Simulation summary

Task: estimate the PET-OMat-S (machine-learned potential) result for Si$_{6}$Ge$_{3}$CSn$_{2}$ [P1].
Answer: volume 21.1 A^3/atom

Q: What does PBEsol give for indium gallium nitride (In$_{5}$GaN$_{6}$) [P$\bar{4}$m2]?
A: The volume is 14.8 A^3/atom.

Task: estimate the r2SCAN result for chromium tantalum oxide (CrTaO$_{4}$) [I4$_{1}$md].
Answer: volume 10.9 A^3/atom

Task: estimate the PBEsol result for NiAs-type FeTe.
Answer: volume 17.3 A^3/atom
When FeTe (P63/mmc) is measured, the volume is 17.67 Å³/atom (diffraction).

Task: estimate the PBEsol result for the Co-Cu compound CoCu$_{4}$ [C2/m].
Answer: volume 11.1 A^3/atom

Q: What does PBE give for In$_{4}$Sb$_{2}$AsP [P$\bar{4}$2m]?
A: The volume is 32.1 A^3/atom.

Task: estimate the r2SCAN result for Tl$_{3}$GeF$_{7}$ [P4/mbm].
Answer: volume 17.1 A^3/atom

Task: estimate the PBEsol result for MoFe2B4 [Immm].
Answer: volume 8.1 A^3/atom
As measured, MoFe2B4 (Immm) has a volume of 8.47 Å³/atom (diffraction).

Q: What does MACE-MPA-0 (machine-learned potential) give for Ru2Co4PtGe2Si2 [P3m1]?
A: The volume is 13.3 A^3/atom.

Task: estimate the PBEsol result for the Co-Ni-Al compound CoNiAl [P3m1].
Answer: volume 11.4 A^3/atom

Task: estimate the SevenNet-0+D3(BJ) (machine-learned potential) result for GaAlSb2 [Cm].
Answer: volume 29.0 A^3/atom

Q: What does r2SCAN give for ferroelectric LiNbO$_{3}$ [R3c]?
A: The volume is 10.6 A^3/atom.
Experiment gives it a volume of 10.55 Å³/atom (diffraction).

Task: estimate the PET-OMAD-S (machine-learned potential) result for the W-Ta-Mo compound W$_{14}$TaMo [I$\bar{4}$2m].
Answer: volume 16.0 A^3/atom

Task: estimate the PBE result for CsCrAs2Te7 [C2].
Answer: volume 42.0 A^3/atom

Q: What does GFN1-xTB (tight binding) give for Sn$_{2}$GeSi [C2]?
A: The volume is 27.9 A^3/atom.

Task: estimate the PET-OMat-S+D3(BJ) (machine-learned potential) result for In$_{2}$TeS [P3m1].
Answer: volume 30.5 A^3/atom

Q: What does SevenNet-0 (machine-learned potential) give for vanadium ruthenium oxide (VRuO$_{4}$) [P2$_{1}$/c]?
A: The volume is 9.7 A^3/atom.

Task: estimate the PBEsol result for chromium copper carbide (Cr$_{3}$CuC) [Pm$\bar{3}$m].
Answer: volume 10.7 A^3/atom

Task: estimate the r2SCAN result for CuAu-ordered AlGaN$_{2}$ [P$\bar{4}$m2].
Answer: volume 10.9 A^3/atom

Q: What does PBE give for Re2Cr [P-3m1]?
A: The volume is 14.1 A^3/atom.

Task: estimate the rev-vdW-DF2 result for 2H-WTe$_{2}$.
Answer: volume 25.5 A^3/atom

Task: estimate the PBEsol result for HfTa$_{3}$Se$_{7}$O [Pmm2].
Answer: volume 22.5 A^3/atom

Q: What does PBEsol give for AgSbS2 [C2/c]?
A: The volume is 20.7 A^3/atom.
Experiment gives AgSbS2 (Cc) a volume of 23.17 Å³/atom (diffraction).

Task: estimate the r2SCAN result for ruthenium nickel silicide (RuNiSi$_{2}$) [Pmn2$_{1}$].
Answer: volume 12.8 A^3/atom

Q: What does PBEsol give for δ-TiH$_{2}$?
A: The volume is 7.0 A^3/atom.
As measured, it has a volume of 7.25 Å³/atom (diffraction).

Task: estimate the PET-OMAD-S (machine-learned potential) result for CsKAgBiI$_{6}$ [F$\bar{4}$3m].
Answer: volume 42.2 A^3/atom

Task: estimate the PBE result for In3Ga2As5 [I-4m2].
Answer: volume 27.2 A^3/atom

Q: What does r2SCAN give for KNaTaAsO$_{6}$ [F$\bar{4}$3m]?
A: The volume is 11.1 A^3/atom.

Task: estimate the MACE-MPA-0 (machine-learned potential) result for orthorhombic LaLuO$_{3}$.
Answer: volume 14.6 A^3/atom

Q: What does PBEsol give for Ruddlesden-Popper Ba$_{2}$ZrO$_{4}$ [I4/mmm]?
A: The volume is 16.7 A^3/atom.
Measurements on Ba2ZrO4 (I4/mmm) find a volume of 17.16 Å³/atom (diffraction).

Task: estimate the MACE-MPA-0 (machine-learned potential) result for Sn$_{2}$Si$_{2}$Ge$_{3}$C [Fmm2].
Answer: volume 21.4 A^3/atom

Q: What does PBEsol give for LaScO3 [P3m1] (remark: doubtful)?
A: The volume is 13.6 A^3/atom.
In experiments on LaScO3 (Pnma), the volume is 13.31 Å³/atom (diffraction).